DFT (PBEsol) run on Mg2SiO4 (space group Fd-3m), +3% uniaxial strain along [111] finished: volume = 9.6 Å³ per atom [experimental value: unstrained Mg2SiO4 (Fd-3m): volume = 9.36 Å³/atom (diffraction)]
SevenNet-l3i5 (machine-learned potential) run on Mg3 S4 Te1 Zn2 (space group P1) finished: shear modulus (Hill average) = 19.76 GPa, Young's modulus (Hill average) = 52.81 GPa, highest zone-centre vibration of the computed cell = 336.2 cm⁻¹, energy of mixing from Zn5S4Te and Mg5S4Te in the I-4 structure = 15.56 meV/atom, Poisson's ratio (Hill average) = 0.337, longitudinal speed of sound in a polycrystal = 4.993 km/s
r2SCAN meta-GGA run on Mo-Cu-Ag compound Mo2Cu3Ag3 (space group Amm2) finished: energy of formation = 0.64 eV per atom
HSEsol run on sodium manganese hydride Na3MnH6 (space group R-3), biaxial ε∥ = -3.6%, (11-20) plane finished: lowest optical phonon at the zone centre (negative if imaginary) = 100.2 cm⁻¹
BLYP run on Zn2N (space group Pnnm), on the lattice of Co2N finished: density of states within about 0.2 eV of the Fermi level = 0.331 states/eV per atom
HSE06 hybrid DFT run on Hf-Pt-Ga compound HfPt2Ga (space group P6_3/mmc), biaxial ε∥ = +0.75%, (11-20) plane finished: computed band gap = 0.00 eV
r2SCAN meta-GGA run on Hf-Pd-Ag-Ga compound HfPdAgGa (space group F-43m) finished: density of states within about 0.2 eV of the Fermi level = 0.338 states/eV per atom, mean Fermi velocity = 5.777 10⁵ m/s, Drude plasma energy (mean over directions) = 4.299 eV, resistivity times mean free path, ρλ (mean over directions) = 16.19 10⁻¹⁶ Ω m²
PET-OMat-S (machine-learned potential) run on Ti-Ir-Ag-Al compound TiIrAgAl6 (space group P4mm) finished: elastic constant C44 = 27.85 GPa, Poisson's ratio (Hill average) = 0.345, longitudinal speed of sound in a polycrystal = 5.157 km/s, transverse speed of sound in a polycrystal = 2.511 km/s, elastic Debye temperature = 316.4 K
LC-ωPBE run on indium sesquioxide (In2O3) (space group C2/m) finished: lowest optical phonon at the zone centre (negative if imaginary) = 62.93 cm⁻¹
MACE-MPA-0 (machine-learned potential) run on cadmium copper zinc oxide Cd3Cu2ZnO6 (space group C2) finished: energy of formation = -0.92 eV per atom
SevenNet-l3i5 (machine-learned potential) run on Au-Ti-Al compound Au2TiAl (space group P4/mmm) finished: volume = 16.9 Å³ per atom
DFT (PBEsol) run on iron diantimonide (FeSb2) (space group I4/mcm) finished: volume = 19.1 Å³ per atom [experimental value: FeSb2 (Pnnm): volume = 20.32 Å³/atom (diffraction)]
HSE12s run on Fe-Co-Pd compound Fe2CoPd3 (space group P2/m) finished: volume = 14.8 Å³ per atom
r2SCAN+rVV10 run on Co2FeGa (space group P4/mmm) finished: net moment = 1.28 μB per atom [experimental value: Co2FeGa (Fm-3m): saturation moment per atom = 1.3 μB (low temperature compared to Tc, SQUID magnetometry)]
r2SCAN meta-GGA run on Si4SeS5O2 (space group P1) finished: energy of formation = -1.21 eV per atom
SevenNet-0 (machine-learned potential) run on Br4 O4 Sm3 Y1 (space group I4mm) (remark: doubtful: it relaxed to a cell whose proportions differ from the given one's by over 8%) finished: bulk modulus = 23 GPa
rVV10 run on SiBiS3 (space group P-31m) finished: energy of formation = -0.59 eV per atom
r2SCAN meta-GGA run on Sr-Cu compound SrCu2 (space group P6/mmm) finished: energy of formation = -0.03 eV per atom
HSE06 hybrid DFT run on lanthanum iron phosphide LaFe2P2 (space group I4/mmm), under an applied pressure of 6 GPa finished: computed band gap = 0.00 eV [experimental value: LaFe2P2 (I4/mmm) at ambient pressure: band gap = 0 eV (a metal, no gap)]
EAM (force field) run on Ti-Mo-Co compound Ti5MoCo4 (space group P4/mmm) (remark: without LO-TO splitting) finished: top optical phonon = 268 cm⁻¹
HISS run on NiAs-type NbS (space group P63/mmc), -2% uniaxial strain along [1-100] finished: volume = 15.0 Å³ per atom [experimental value: unstrained NbS (P63/mmc): volume = 15.42 Å³/atom (diffraction)]
DFT (PBEsol) run on barium strontium cadmium nitride BaSrCd4N4 (space group C2/m) (remark: doubtful: it relaxed to a cell whose proportions differ from the given one's by over 8%) finished: transverse speed of sound in a polycrystal = 2.674 km/s, elastic Debye temperature = 345.9 K
r2SCAN meta-GGA run on Sr-Ag-Cu compound Sr2AgCu (space group R3m) finished: resistivity at 300 K = 11.6 μΩ cm
HSE06 hybrid DFT run on C2 La2 Si1 Sn1 Y4 (space group I4/mmm) finished: transverse speed of sound in a polycrystal = 3.276 km/s, elastic Debye temperature = 371.3 K
TM run on Ag2 Ba2 S5 Sc2 Se1 (space group Cm) finished: mean electron mass = 0.53 electron masses
DFT-LDA run on MgLa3Y2 (space group P4/mmm) finished: density of states within about 0.2 eV of the Fermi level = 1.359 states/eV per atom
r2SCAN meta-GGA run on Ag2 As1 Bi1 O6 (space group C2) finished: lattice constant a = 5.380 Å, lattice constant b = 9.152 Å, lattice constant c = 6.173 Å, density = 7.200 g/cm³, mean distance to the nearest neighbour = 1.974 Å, β of the conventional cell = 115.3 °
r2SCAN meta-GGA run on ruthenium tungsten nitride RuW2N3 (space group Cm) finished: mean distance from the Ru site to its 6 nearest neighbours = 2.370 Å
DFT-LDA run on Al5 P1 Sb4 (space group R3m) finished: energy of formation = -0.24 eV per atom
r2SCAN meta-GGA run on C1 Mn4 N1 (space group Fdd2) finished: net moment = 1.75 μB per atom
revTPSS run on Al4 Ga2 N5 P1 (space group P3m1) finished: computed band gap = 0.00 eV
SevenNet-0 (machine-learned potential) run on MgLaScCd (space group F-43m) finished: lowest optical phonon at the zone centre (negative if imaginary) = 79.64 cm⁻¹